Simulation summary

Task: estimate the r2SCAN result for monoclinic Sc₂Mn₃Si (C2).
Answer: maximum local magnetic moment 3.38 μ_B, μ_0M_s 0.00 T, abs(P(E_F)) 0.00 % and energy of the lowest non-ferromagnetic order relative to the ferromagnetic state -79 meV per magnetic atom

Q: What does r2SCAN give for monoclinic K₃Sr₅Nb₄V₄O₂₄ (C2)?
A: The maximum local magnetic moment is 1.13 μ_B and the μ_0M_s is 0.00 T.

As measured, Cr2ReO6 (P42/mnm) has an ordered moment of 1.63 μB (for Cr, 2 K, neutron powder diffraction).
Q: What does r²SCAN+U give for tetragonal Cr₂ReO₆ (P4₂/mnm)?
A: The maximum local magnetic moment is 2.44 μ_B, the μ_0M_s is 0.88 T and the energy of the lowest non-ferromagnetic order relative to the ferromagnetic state is 7 meV per magnetic atom.

Q: What does r2SCAN give for orthorhombic LaCoHf₂N₄ (Immm)?
A: The maximum local magnetic moment is 0.36 μ_B, the μ_0M_s is 0.00 T, the abs(P(E_F)) is 0.00 % and the energy of the lowest non-ferromagnetic order relative to the ferromagnetic state is -10 meV per magnetic atom.

Task: estimate the r2SCAN result for tetragonal FeCoAl₂ (P4/mmm).
Answer: maximum local magnetic moment 2.09 μ_B, μ_0M_s 0.00 T, abs(P(E_F)) 0.00 % and energy of the lowest non-ferromagnetic order relative to the ferromagnetic state -16 meV per magnetic atom

Q: What does r2SCAN give for Fe2Ir3B (P63/mmc)?
A: The maximum local magnetic moment is 3.11 μ_B, the μ_0M_s is 0.00 T, the abs(P(E_F)) is 0.00 % and the energy of the lowest non-ferromagnetic order relative to the ferromagnetic state is -107 meV per magnetic atom.

Q: What does r²SCAN+U give for tetragonal BeMn₄SiB₄PoO₁₂ (I4̄)?
A: The maximum local magnetic moment is 4.08 μ_B, the μ_0M_s is 0.00 T and the energy of the lowest non-ferromagnetic order relative to the ferromagnetic state is -17.5 meV per magnetic atom.

Task: estimate the r2SCAN result for tetragonal FeRh₂Al₃ (P4/mmm).
Answer: maximum local magnetic moment 2.14 μ_B, μ_0M_s 0.00 T, abs(P(E_F)) 0.00 % and energy of the lowest non-ferromagnetic order relative to the ferromagnetic state -20 meV per magnetic atom

Q: What does r2SCAN give for monoclinic YMo₅ (P2₁/m) (remark: the magnetic order is undecided)?
A: The maximum local magnetic moment is 0.28 μ_B, the μ_0M_s is 0.03 T, the abs(P(E_F)) is 2 % and the energy of the lowest non-ferromagnetic order relative to the ferromagnetic state is 1 meV per magnetic atom.

Task: estimate the r2SCAN result for hexagonal TiNbMn₄ (P6₃mc).
Answer: maximum local magnetic moment 2.94 μ_B, μ_0M_s 0.00 T and abs(P(E_F)) 0.00 %

Q: What does PBEsol give for cubic W₃Mo₃Co₄Be₂C₂ (F4̄3m)?
A: The maximum local magnetic moment is 0.59 μ_B, the μ_0M_s is 0.20 T, the abs(P(E_F)) is 19 % and the energy of the lowest non-ferromagnetic order relative to the ferromagnetic state is 15 meV per magnetic atom.

Q: What does r²SCAN+U+rVV10 give for orthorhombic NiSn₂O₅ (Pmn2₁)?
A: The maximum local magnetic moment is 1.65 μ_B, the μ_0M_s is 0.00 T and the energy of the lowest non-ferromagnetic order relative to the ferromagnetic state is -42 meV per magnetic atom.

Q: What does r²SCAN+U give for tetragonal HfW₄O₁₂ (I4/mmm)?
A: The maximum local magnetic moment is 0.41 μ_B, the μ_0M_s is 0.00 T and the energy of the lowest non-ferromagnetic order relative to the ferromagnetic state is -33 meV per magnetic atom.

Q: What does r²SCAN+rVV10 give for monoclinic Rb₆Cu₂Pd₇S₁₂ (P2/m)?
A: The maximum local magnetic moment is 0.36 μ_B, the μ_0M_s is 0.00 T and the energy of the lowest non-ferromagnetic order relative to the ferromagnetic state is -14 meV per magnetic atom.

Q: What does r2SCAN give for trigonal MgFe₂Ni₃Sb₃ (P3m1)?
A: The maximum local magnetic moment is 3.32 μ_B, the μ_0M_s is 0.00 T, the abs(P(E_F)) is 0.00 % and the energy of the lowest non-ferromagnetic order relative to the ferromagnetic state is -41 meV per magnetic atom.

Task: estimate the r²SCAN+rVV10 result for monoclinic CoAgAs (Pm).
Answer: maximum local magnetic moment 1.02 μ_B, μ_0M_s 0.07 T and abs(P(E_F)) 31 %

Task: estimate the r2SCAN result for hexagonal MgCr₂C (P6₃/mmc).
Answer: maximum local magnetic moment 1.97 μ_B, μ_0M_s 0.00 T, abs(P(E_F)) 0.00 % and energy of the lowest non-ferromagnetic order relative to the ferromagnetic state -89 meV per magnetic atom

Q: What does r2SCAN give for orthorhombic Sc₄Ni₂In₃Si (Amm2) (remark: the magnetic order is undecided)?
A: The maximum local magnetic moment is 0.27 μ_B, the μ_0M_s is 0.00 T, the abs(P(E_F)) is 0.00 % and the energy of the lowest non-ferromagnetic order relative to the ferromagnetic state is -1 meV per magnetic atom.

Task: estimate the PBEsol result for orthorhombic Hf₂Mn₄Zn₃C₃ (Cmcm) (remark: the magnetic order is undecided).
Answer: maximum local magnetic moment 0.43 μ_B, μ_0M_s 0.00 T, abs(P(E_F)) 0.00 % and energy of the lowest non-ferromagnetic order relative to the ferromagnetic state -2 meV per magnetic atom

Q: What does r2SCAN give for cubic V₃Zn (Pm3̄n)?
A: The maximum local magnetic moment is 1.17 μ_B, the μ_0M_s is 0.00 T, the abs(P(E_F)) is 0.00 % and the energy of the lowest non-ferromagnetic order relative to the ferromagnetic state is -17.5 meV per magnetic atom.

Task: estimate the r2SCAN result for hexagonal Lu₂Fe₃Ru (P6₃/mmc).
Answer: maximum local magnetic moment 2.69 μ_B, μ_0M_s 0.81 T, abs(P(E_F)) 47 % and energy of the lowest non-ferromagnetic order relative to the ferromagnetic state 16 meV per magnetic atom

Task: estimate the r²SCAN+U result for monoclinic NiVF₄ (P2₁/c).
Answer: maximum local magnetic moment 2.25 μ_B, μ_0M_s 0.00 T and energy of the lowest non-ferromagnetic order relative to the ferromagnetic state -20 meV per magnetic atom

Q: What does r²SCAN+U give for Ho2CrO5 (C2/c) (remark: 4f moments left out)?
A: The maximum local magnetic moment is 1.50 μ_B, the μ_0M_s is 0.21 T and the energy of the lowest non-ferromagnetic order relative to the ferromagnetic state is 1 meV per magnetic atom.

Measurements on CrTe (P63/mmc) find an ordered moment of 2.45 μB (NiAs type, for Cr) and a saturation magnetisation of 0.31 T (NiAs type, 293 K).
Task: estimate the r2SCAN result for NiAs-type CrTe (P63/mmc).
Answer: maximum local magnetic moment 3.86 μ_B, μ_0M_s 0.98 T, abs(P(E_F)) 100 % and energy of the lowest non-ferromagnetic order relative to the ferromagnetic state 89.2 meV per magnetic atom

Task: estimate the r2SCAN result for triclinic MnFe₅B₃ (P1̄).
Answer: maximum local magnetic moment 2.57 μ_B, μ_0M_s 1.99 T, abs(P(E_F)) 26 % and energy of the lowest non-ferromagnetic order relative to the ferromagnetic state 16 meV per magnetic atom

Experiment gives Fe2AlB2 (Cmmm) an ordered moment of 1.22 μB (for Fe, 5 K, SQUID saturation magnetization per Fe atom) and a net moment of 0.48 μB/atom (at 2 K, by magnetometry, on a single crystal).
Q: What does PBEsol give for Fe2AlB2 (Cmmm) (remark: the magnetic order is undecided)?
A: The maximum local magnetic moment is 1.16 μ_B, the μ_0M_s is 0.62 T, the abs(P(E_F)) is 16 % and the energy of the lowest non-ferromagnetic order relative to the ferromagnetic state is 0.0 meV per magnetic atom.

Task: estimate the r2SCAN result for monoclinic Sr₄CoN₃ (C2/m) (remark: the magnetic order is undecided).
Answer: maximum local magnetic moment 1.87 μ_B, μ_0M_s 0.00 T, abs(P(E_F)) 0.00 % and energy of the lowest non-ferromagnetic order relative to the ferromagnetic state -3 meV per magnetic atom

As measured, NiWO4 (P2/c) has an ordered moment of 2.25 μB (single crystal, for Ni, single-crystal neutron diffraction).
Q: What does r²SCAN+U give for NiWO4 (P312) (remark: the magnetic order is undecided)?
A: The maximum local magnetic moment is 1.69 μ_B, the μ_0M_s is 0.12 T and the energy of the lowest non-ferromagnetic order relative to the ferromagnetic state is -7.1 meV per magnetic atom.

Task: estimate the r2SCAN result for tetragonal MgTa₂Mn (P4/nmm) (remark: the magnetic order is undecided).
Answer: maximum local magnetic moment 3.29 μ_B, μ_0M_s 0.04 T, abs(P(E_F)) 2 % and energy of the lowest non-ferromagnetic order relative to the ferromagnetic state 0.0 meV per magnetic atom

Task: estimate the r2SCAN result for triclinic Mn₆UO₁₂ (P1̄).
Answer: maximum local magnetic moment 3.25 μ_B, μ_0M_s 0.43 T and energy of the lowest non-ferromagnetic order relative to the ferromagnetic state -17 meV per magnetic atom

Task: estimate the r2SCAN result for tetragonal FeIrPd₂ (P4/mmm).
Answer: maximum local magnetic moment 3.49 μ_B, μ_0M_s 0.00 T, abs(P(E_F)) 0.00 % and energy of the lowest non-ferromagnetic order relative to the ferromagnetic state -6.7 meV per magnetic atom

Q: What does r²SCAN+rVV10 give for ZnRuF7 (Cmmm) (remark: the magnetic order is undecided)?
A: The maximum local magnetic moment is 0.87 μ_B, the μ_0M_s is 0.16 T, the abs(P(E_F)) is 54 % and the energy of the lowest non-ferromagnetic order relative to the ferromagnetic state is 1 meV per magnetic atom.